cubic antiperovskite Ca$_{3}$SiO; DFT-r2SCAN; cell volume per atom: 20.7 Å3/atom; vs experiment: Ca3SiO (Pnma): volume 20.98 Å³/atom (diffraction)
MgAl$_{2}$Se$_{2}$S$_{2}$ (C2, no. 5), 1/1 superlattice; DFT-r2SCAN; directionally averaged hole effective mass (harmonic mean): 1.219 m_0
rock-salt indium arsenide (Fm-3m, no. 225); MACE-MPA-0 (machine-learned potential); bulk modulus K: 63 GPa; vs experiment: bulk modulus 40.6 GPa (6-coordinate, high-pressure phase)
Fe$_{3}$Ir (P6$_{3}$/mmc, no. 194); DFT-r2SCAN (remark: doubtful: a missing or small moment may come from starting with too little spin, or none); formation enthalpy: 0.43 eV/atom
TiVN$_{2}$ (R-3m, no. 166), 1/1 superlattice; DFT-r2SCAN; density ρ: 5.800 g/cm3; mean nearest-neighbor separation: 2.083 Å; a-axis length: 2.955 Å; cell length c: 14.40 Å; average nearest-neighbor distance around Ti (CN = 6): 2.092 Å; average nearest-neighbor distance around V (CN = 6): 2.080 Å
CoNiPdInSb (Pmc2$_{1}$, no. 26), 2/2 superlattice; DFT-r2SCAN; near-Fermi-level density of states (DOS, window half-width ≈ 0.4 eV): 0.684 states/eV per atom; spin polarization P close to the Fermi level: -23.50 %
Mg$_{3}$ZnSeSTe$_{2}$ (Pmm2, no. 25), 1/1 superlattice; DFT-r2SCAN; average electron effective mass: 0.23 m_0
LaIrAs (I4$_{1}$md, no. 109); PET-MAD-S 1.6 (machine-learned potential); cell volume per atom: 22.1 Å3/atom
Zn2VSe2S2 (C2), 1 + 1 superlattice; optB88-vdW; near-Fermi-level density of states (DOS, window half-width ≈ 0.4 eV): 0.311 states/eV per atom; spin polarization P close to the Fermi level: 97.61 %; maximum atom-resolved spin moment: 1.153 Bohr magnetons
ScCo$_{2}$Al$_{2}$ (I4/mmm, no. 139); DFT-PBEsol; cell volume per atom: 14.9 Å3/atom
WMoAsPBr2 (P3m1), 1 + 1 superlattice; r2SCAN+D3(BJ); density ρ: 7.643 g/cm3; mean nearest-neighbor separation: 2.530 Å; a-axis length: 3.254 Å; cell length c: 12.93 Å; average nearest-neighbor distance around As (CN = 3): 2.538 Å; average nearest-neighbor distance around P (CN = 3): 2.453 Å
SnAu (P6/mmm, no. 191), 3/3 superlattice; DFT-r2SCAN; cell volume per atom: 23.1 Å3/atom; vs experiment: SnAu (P63/mmc): volume 22.35 Å³/atom (diffraction)
Ir$_{2}$CoNi (I-4m2, no. 119); DFT-HSE06; near-Fermi-level density of states (DOS, window half-width ≈ 0.4 eV): 0.735 states/eV per atom
ordered AgBr$_{0.5}$I$_{0.5}$, free-standing 2D crystal, two monolayers stacked with a 180° twist, iodine over hollow sites; PET-MAD-S 1.6+D3(BJ) (machine-learned potential); interlayer binding energy of the bilayer: 0.237 J/m²
Ba$_{2}$MgCu$_{3}$Sb$_{2}$P$_{2}$ (Pmm2, no. 25), 1/1 superlattice; PET-OMAD-S (machine-learned potential); cell volume per atom: 21.3 Å3/atom
Rb$_{2}$HfF$_{4}$Br$_{2}$ (C2/m, no. 12); DFT-HSE06; formation enthalpy: -3.02 eV/atom
Y2Si3Ge3 (C2/m), 2 + 2 superlattice; vdW-DF; near-Fermi-level density of states (DOS, window half-width ≈ 0.4 eV): 0.350 states/eV per atom
Nb$_{2}$S (P4/nmm, no. 129); PBEsol+DMFT; maximum dynamically screened moment of a d shell in the paramagnetic state: 0.115 Bohr magnetons; largest unscreened (instantaneous) d-shell local moment: 1.709 Bohr magnetons; mass enhancement factor: 1.109
rutile-type CaBr2 (P42/mnm); HSE06@PBE; calculated band-gap energy: 5.82 eV
Sc4Fe4Si3Ge (Pm); DFT-HSE06 (remark: doubtful: a missing or small moment may come from starting with too little spin, or none); near-Fermi-level density of states (DOS, window half-width ≈ 0.4 eV): 0.607 states/eV per atom
LaDyCo$_{4}$B$_{2}$C$_{2}$ (Amm2, no. 38), 1/1 superlattice; r2SCAN+SOC (remark: not the ground state); magnetization M: 0.48 μB per atom
Ta$_{3}$Ti$_{3}$Ge$_{2}$ (R32, no. 155), 1/1 superlattice; SCAN+rVV10; near-Fermi-level density of states (DOS, window half-width ≈ 0.4 eV): 1.154 states/eV per atom
ZrTiMo2Mg2C2 (P3m1), 2 + 2 superlattice; DFT-r2SCAN; near-Fermi-level density of states (DOS, window half-width ≈ 0.4 eV): 0.653 states/eV per atom
FeIr4ZnGa2 (P4/mmm); DFT-r2SCAN; magnetization M: 0.55 μB per atom
CrNi$_{3}$ (P4/mmm, no. 123); DFT-r2SCAN; formation enthalpy: 0.13 eV/atom
ZnSnGePBi (P1); PET-MAD-S 1.6 (machine-learned potential); Hill shear modulus: 19.94 GPa; polycrystalline Young's modulus (Hill): 52.78 GPa; highest Gamma-point phonon wavenumber of the calculated cell: 310.3 1/cm; Poisson's ratio (Voigt–Reuss–Hill average): 0.324; longitudinal sound speed in the polycrystalline material: 3.402 km/s; speed of sound (shear waves, polycrystal): 1.736 km/s
InGaSSe$_{2}$, free-standing 2D crystal, parallel bilayer, Se-on-In stacking; CHGNet 0.3.0+D3(BJ) (machine-learned potential); interlayer binding energy of the bilayer: 0.388 J/m²
Zr$_{2}$V$_{3}$W (R-3m, no. 166); DFT-PBEsol; cell volume per atom: 16.5 Å3/atom
BaSrNi$_{2}$S$_{6}$ (P-6m2, no. 187), 1/1 superlattice; PBEsol+DMFT; maximum dynamically screened moment of a d shell in the paramagnetic state: 0.041 Bohr magnetons; largest unscreened (instantaneous) d-shell local moment: 1.101 Bohr magnetons
CrMoB$_{3}$ (Amm2, no. 38), 1/1 superlattice; DFT-PBEsol; magnetization M: 0.12 μB per atom
LaZrScSi (Amm2), 1 + 1 superlattice; DFT-HSE06; near-Fermi-level density of states (DOS, window half-width ≈ 0.4 eV): 0.892 states/eV per atom
HfLi$_{2}$Ag$_{2}$Hg (Cm, no. 8); DFT-r2SCAN; formation enthalpy: -0.01 eV/atom